Calculated properties

1. Cs2CuScCl6 (space group P-3m1, trigonal): PET-OMAD-S (machine-learned potential) isotropic shear modulus μ (Hill approximation) 7.30 GPa, Hill-averaged Young's modulus 19.14 GPa, single-crystal elastic constant C11 27.45 GPa, single-crystal elastic constant C12 11.24 GPa, single-crystal elastic constant C13 7.22 GPa, single-crystal elastic constant C33 49.07 GPa
2. Li2FeTe2 (space group P-4m2, tetragonal): PBE (remark: not the ground state; doubtful) density of states within about 0.2 eV of the Fermi energy 0.764 states/eV per atom, largest local spin magnetic moment μ_spin 3.177 μB
3. Zr3C2 (space group P63/mmc, hexagonal), P = 8 GPa: PBEsol relative volume change -5.298 %
4. BN (space group P-6m2, hexagonal), (0001) in-plane biaxial strain of +3%, no out-of-plane cell relaxation: LDA (remark: without LO-TO splitting) ω_max(Γ) 1236 cm-1; vs measured: unstrained BN (hexagonal layered (h-BN), P63/mmc): highest zone-centre phonon = 1365 cm⁻¹ (powder, Raman spectroscopy)
5. Ru5GeSi4 (space group R-3m, rhombohedral), under +2.4% shear between [1-100] and [11-20]: PBE density of states within about 0.2 eV of the Fermi energy 0.147 states/eV per atom
6. matlockite-type CaHBr, under biaxial strain of +1% in the (001) plane: r2SCAN+D3(BJ) volume per atom 19.3 Å^3/atom; vs measured: unstrained CaHBr (P4/nmm): volume = 19.62 Å³/atom (diffraction)
7. YAlO3 (space group Imma, orthorhombic), uniaxially strained by -0.75% along [001]: PBE volume per atom 10.3 Å^3/atom; vs measured: unstrained YAlO3 (P63/mmc): volume = 12.34 Å³/atom (diffraction)
8. delta-MoN (space group P63mc, hexagonal), uniaxially strained by +2.25% along [0001], zero transverse strain: PBE density of states within about 0.4 eV of the Fermi energy 0.433 states/eV per atom, axial stress under uniaxial loading (tensile positive) 15.36 GPa
9. GePb5 (space group P3m1, trigonal): SCAN (remark: doubtful: it includes the strain energy of another functional's geometry) formation energy per atom 0.12 eV per atom
10. LiAlSe2 (space group R-3m, rhombohedral): LDA bulk modulus B_0 58 GPa
11. PbZrO3 (space group Amm2, orthorhombic), uniaxially strained by -1.6% along [100]: PET-OMAD-S+D3(BJ) (machine-learned potential) E_strain 2.328 meV atom⁻¹, axial stress under uniaxial loading (tensile positive) -3.291 GPa
12. InAlPAs (space group P3m1, trigonal), under biaxial strain of -2.4% in the (0001) plane: revPBE+D3(BJ) frequency of the lowest Γ-point optical mode (negative values denote imaginary frequencies) 58.71 cm-1